Computed values

We ran DFT-r2SCAN on Ni₂SnSe₃ [P2₁] and found that its density is 7.12 g/cm³, its energy above competing phases is 98 meV/atom, its cohesive energy is 3.64 eV/atom and its states at Fermi level is 0.21 per eV per atom.

We ran DFT-r2SCAN on Re₂Pt₂N [P6₃/mmc] and found that its shear modulus is 119 GPa and its Young's modulus is 320 GPa.

We ran DFT-r2SCAN on Ti₃Ge₂Si₂Se [I4̄m2] and found that its energy of formation is -0.68 eV per atom.

When Ti₃PtAuC₂ [P2/m] is calculated with revTPSS, the density is 10.36 g/cm³ and the states at Fermi level is 0.46 per eV per atom.

We ran r²SCAN+rVV10 on Rb₃Ga₁₀Sb₇ [I4₁md] and found that its energy of formation is -0.34 eV per atom.

When the Li₂Ni₄O₅ (0001) surface [P3̄m1] (against: water) is calculated with r²SCAN+U+rVV10, the semilocal ionisation energy is 2.98 eV and the semilocal electron affinity is -0.68 eV.

When Cd(SH)Br [P6₃mc] is calculated with r²SCAN+rVV10, the shear modulus is 9 GPa and the Young's modulus is 24 GPa.

We ran r²SCAN+rVV10 on Cs2RaO2 [R-3m] and found that its bulk modulus is 21 GPa.

When TlGaO₃ [C2/m] is calculated with DFT-HSE06, the net moment is 0.00 μB per atom.

When Zn₂Sn₂Sb₃As [C2] is calculated with r²SCAN+rVV10, the volume is 29.5 Å³ per atom.

When the (100) surface of SiN2 [Pa-3] is calculated with DFT-r2SCAN, the ionization potential is 6.10 eV.

When CsHf₂O₃N [Imm2] is calculated with DFT-r2SCAN, the energy of formation is -2.85 eV per atom.

When Sn₂GeO₆ [P321] is calculated with r²SCAN+rVV10, the density is 6.85 g/cm³, the energy above competing phases is 9 meV/atom and the cohesive energy is 5.01 eV/atom.

We ran r²SCAN+rVV10 on Cs₃TaS₄ [Pnma] and found that its volume is 35.3 Å³ per atom. Experimentally, it has a volume of 35.46 Å³/atom (153 K, diffraction).

When the (110) surface of Mg3HgSe4 [I-42m] is calculated with r²SCAN+rVV10, the surface energy is 0.55 J/m².

When MgZnBe2Te4 [I-4] is calculated with HSE06 with spin-orbit coupling where it matters, at 300 K, the density-of-states mass of the holes in HSE06 is 0.72 mₑ.

When monoclinic lanthanum oxyorthosilicate (ion: Cu, by: interstitial, directions: 1) is calculated with r²SCAN (on a learned potential's structures, which DFT didn't relax again where its forces were small, with any size correction from that potential's own relaxations), the migration barrier for interstitial Cu along the easiest path is 0.77 eV.

When MgPH [Ama2] is calculated with HSEsol, the volume is 17.2 Å³ per atom.

When D022 NbGa₃ is calculated with DFT-r2SCAN, the net moment is 0.00 μB per atom.

We ran DFT-r2SCAN on TiWPd6 [P63/mmc] and found that its shear modulus is 87 GPa and its Young's modulus is 230 GPa.

We ran DFT-r2SCAN on the TlGa₃N₄ (102) surface [I4̄2m] and found that its surface energy is 1.62 J/m².

We ran r²SCAN+U on NaCrF₆ [R3̄] and found that its volume is 13.6 Å³ per atom.

When LuAgOTe [P4/nmm] is calculated with DFT-r2SCAN, the density is 8.93 g/cm³, the energy above competing phases is 60 meV/atom and the cohesive energy is 5.01 eV/atom.

When Rb₃NaRuBr₆ [R3̄c] is calculated with r²SCAN+rVV10, the bulk modulus is 20 GPa.